When wurtz-stannite Li2CdGeS4 is calculated with r2SCAN, the one-third of the trace of the high-frequency dielectric tensor is 4.595 and the long-wavelength index of refraction (isotropic average) is 2.143.
We ran r2SCAN on zinc germanium dinitride (ZnGeN2) (space group #14) and found that its one-third of the trace of the high-frequency dielectric tensor is 5.364 and its long-wavelength index of refraction (isotropic average) is 2.316. Experimentally, ZnGeN2 (alloy, P63mc) has a refractive index of 2.35 (film, at 632.8 nm, rutile prism coupling).
We ran PBE on Li4SO (space group P4/mmm) and found that its one-third of the trace of the high-frequency dielectric tensor is 3.596.
We ran PBE+U on ordered ZnTe0.75Se0.25 (space group #215) (remark: doubtful) and found that its one-third of the trace of the high-frequency dielectric tensor is 8.466.
When HfTiO4 (space group I-4m2) is calculated with PBEsol, the one-third of the trace of the high-frequency dielectric tensor is 5.414.
When ordered GaSe0.5S0.5 (space group #31) is calculated with PBE, the one-third of the trace of the high-frequency dielectric tensor is 7.788 and the long-wavelength index of refraction (isotropic average) is 2.791. Experimentally, GaSe0.5S0.5 (alloy, P63/mmc) has an electronic permittivity of 6.21 (single-oscillator fit of optical refractive index).
We ran PBEsol on Sn2SiGeS4Se4 (space group C2) and found that its one-third of the trace of the high-frequency dielectric tensor is 6.884 and its long-wavelength index of refraction (isotropic average) is 2.624.
When cubic cadmium difluoride is calculated with PBEsol, the one-third of the trace of the high-frequency dielectric tensor is 2.867, the long-wavelength index of refraction (isotropic average) is 1.693 and the optical birefringence (extraordinary minus ordinary) is 0.000. Experimentally, CdF2 (Fm-3m) has an electronic permittivity of 2.4 (fluorite) and a refractive index of 1.56 (at 589 nm, 298 K).
We ran PBEsol on GeTiO3 (space group R-3) and found that its one-third of the trace of the high-frequency dielectric tensor is 6.186.
When zinc aluminate spinel (space group #227) is calculated with PBEsol, the one-third of the trace of the high-frequency dielectric tensor is 3.456, the long-wavelength index of refraction (isotropic average) is 1.859 and the optical birefringence (extraordinary minus ordinary) is 0.000. As measured, it has a refractive index of 1.8 (gahnite, at 589 nm).
When NaLiAg2Cl4 (space group #25) is calculated with r2SCAN, the one-third of the trace of the high-frequency dielectric tensor is 3.475 and the long-wavelength index of refraction (isotropic average) is 1.864.
When cesium hydrogen fluoride (CsHF2) (space group #140) is calculated with LDA, the one-third of the trace of the high-frequency dielectric tensor is 2.276, the long-wavelength index of refraction (isotropic average) is 1.509 and the optical birefringence (extraordinary minus ordinary) is 0.005.
We ran PBEsol on InGaO3 (space group #155) and found that its one-third of the trace of the high-frequency dielectric tensor is 4.804 and its long-wavelength index of refraction (isotropic average) is 2.192.
When ordered Al0.25Ga0.75N (space group #221) is calculated with PBEsol (remark: doubtful), the one-third of the trace of the high-frequency dielectric tensor is 7.270 and the long-wavelength index of refraction (isotropic average) is 2.696.
When Sc2TiSiO7 (space group #8) is calculated with LDA, the one-third of the trace of the high-frequency dielectric tensor is 4.162.
We ran PBEsol on antiferrodistortive strontium titanium trioxide and found that its one-third of the trace of the high-frequency dielectric tensor is 6.368 and its long-wavelength index of refraction (isotropic average) is 2.523. Measurements on SrTiO3 (Pm-3m) find a refractive index of 2.49. Measurements on SrTiO3 (perovskite, Pm-3m) find an electronic permittivity of 5.2.